Calculated properties

Q: What does PET-MAD-S 1.6 (machine-learned potential) give for Cu2AgSb (No. 216) (at p = 6 GPa)?
A: The volume is 15.7 Å³/atom.

Q: What does r²SCAN+D3(BJ) give for InS (P63/mmc) (started as NiAs type)?
A: The density of states within about 0.2 eV of the Fermi level is 0.326 states/eV per atom and the mean Fermi velocity is 7.497 10⁵ m/s.

Task: estimate the DFT-PBEsol result for a free-standing 2D crystal of MoIrS4.
Answer: work function 4.84 eV

Q: What does revPBE give for ScAlO3 (scandium aluminate) (No. 155) (remark: doubtful)?
A: The hole mass (harmonic mean over directions) is 1.242 m_e.

Task: estimate the PET-OMat-S (machine-learned potential) result for cubic barium tin oxide (No. 221) (uniaxially strained by -1.5% along [001], zero transverse strain).
Answer: energy relative to the unstrained cell 2.689 meV/atom and uniaxial stress, positive in tension -4.004 GPa

Task: estimate the DFT-PBEsol result for a free-standing 2D crystal of BiSbSe3.
Answer: ionization potential 5.62 eV

Q: What does SevenNet-l3i5 (machine-learned potential) give for NiPt2Si6 (No. 71)?
A: The formation energy is -0.43 eV/atom.

Q: What does DFT-PBE give for Ag3Ni3Fe2 (No. 99) (remark: doubtful)?
A: The spin polarisation near the Fermi level is -74.40 %.

Task: estimate the DFT-PBEsol result for C3Si (No. 156) (+1.2% shear, axes [0001] and [1-100]).
Answer: calculated band gap 0.98 eV

Q: What does DFT-PBE give for Mo2Nb3CN4 (No. 38) (+1.5% biaxial strain in (001), no Poisson relaxation)?
A: The mean distance to the nearest neighbour is 2.232 Å, the shortest distance from Mo to its first shell of neighbours is 2.211 Å and the longest distance from Mo to its first shell of neighbours is 2.240 Å.

Task: estimate the Stillinger-Weber (force field) result for a free-standing 2D crystal of WSeTe (under an in-plane biaxial strain of +0.8%).
Answer: energy relative to the unstrained cell 1.677 meV/atom and mean in-plane stress, positive in tension 0.980 N/m

Task: estimate the DFT-PBE result for α-quartz SiO2 (P3221) (+3% biaxial strain in the (0001) plane).
Answer: energy relative to the unstrained cell 4.760 meV/atom and mean in-plane stress, positive in tension 2.225 GPa

Task: estimate the DFT-PBE result for PtCoGeSi (No. 25).
Answer: density of states within about 0.2 eV of the Fermi level 0.585 states/eV per atom and mean Fermi velocity 2.981 10⁵ m/s

Task: estimate the GFN1-xTB (tight binding) result for GeBi4Te7 (P-3m1) (at 1 GPa).
Answer: volume 28.5 Å³/atom

Task: estimate the DFT-PBE result for Sn2ZnCdSb4 (No. 40).
Answer: density 5.424 g/cm³, mean distance to the nearest neighbour 2.737 Å, lattice constant a 9.173 Å, lattice constant b 9.182 Å and lattice constant c 13.12 Å

Q: What does PET-OMat-S+D3(BJ) (machine-learned potential) give for GaScY6N8 (No. 12) (uniaxially strained by +3% along [010], zero transverse strain)?
A: The energy relative to the unstrained cell is 11.58 meV/atom and the uniaxial stress, positive in tension is 8.900 GPa.

Task: estimate the HSE06@PBE result for InYN2 (No. 11).
Answer: calculated smallest direct gap 1.675 eV

Q: What does RPBE give for wurtzite beryllium telluride?
A: The volume is 23.3 Å³/atom.

Task: estimate the DFT-PBE result for LuBiAl2O6 (P4/mmm).
Answer: electron effective mass 0.33 m_e

Q: What does AM05 give for ScH2F (P4/mmm)?
A: The electron effective mass is 1.00 m_e.

Q: What does optB88-vdW give for wurtzite silicon carbide?
A: The volume is 10.5 Å³/atom.
In experiments on it, the volume is 10.34 Å³/atom (diffraction).

Q: What does DFT-PBE give for KAsO3 (Fd-3m)?
A: The lattice constant a is 10.08 Å, the density is 4.201 g/cm³, the mean distance to the nearest neighbour is 2.041 Å, the shortest distance from As to its first shell of neighbours is 1.915 Å and the longest distance from As to its first shell of neighbours is 1.915 Å.

Q: What does HSE06@PBE give for Hf2PbSrO6 (No. 123) (fixed SrCaHf2O6 cell)?
A: The calculated band gap is 4.85 eV.

Q: What does GFN1-xTB (tight binding) give for SnSi6Ge7 (R3) (+1.6% biaxial strain in the (0001) plane, other dimensions held) (remark: doubtful: the result may have an error that comes from the set-up or the analysis)?
A: The hole mass (harmonic mean over directions) is 0.196 m_e.

Q: What does DFT-PBE give for TaSi7C8 (No. 156)?
A: The density is 4.480 g/cm³, the mean distance to the nearest neighbour is 1.912 Å, the lattice constant a is 3.122 Å, the lattice constant c is 20.80 Å and the mean distance from the Ta site to its 4 nearest neighbours is 2.075 Å.

Q: What does PBE+U give for K2TaSbO6 (Fm-3m) (remark: without LO-TO splitting)?
A: The highest zone-center phonon is 831 cm-1.

Q: What does vdW-DF-cx give for cubic BaTiO3 (Pm-3m) (remark: doubtful)?
A: The hole mass (harmonic mean over directions) is 1.119 m_e.

Q: What does LAK give for Al4Ni (No. 166)?
A: The calculated band gap is 0.00 eV.

Q: What does DFT-PBE give for a sheet of Mo2S3Te (+1.5% biaxial strain in its plane)?
A: The hole mass (harmonic mean over directions) is 2.784 m_e.

Task: estimate the PET-OMat-S (machine-learned potential) result for Rb2KCs3Cl3Br3 (No. 35) (biaxial ε_∥ = +2.4%, (010) plane).
Answer: volume 37.5 Å³/atom

Task: estimate the DFT (LDA) result for a sheet of HfPtSe2Te2 (-0.75% biaxial strain in its plane) (remark: doubtful).
Answer: work function 4.83 eV

Task: estimate the DFT-PBEsol result for LaKNBr (No. 160) (biaxial ε_∥ = +1.6%, (11-20) plane).
Answer: strain normal to the (11-20) plane -1.153 %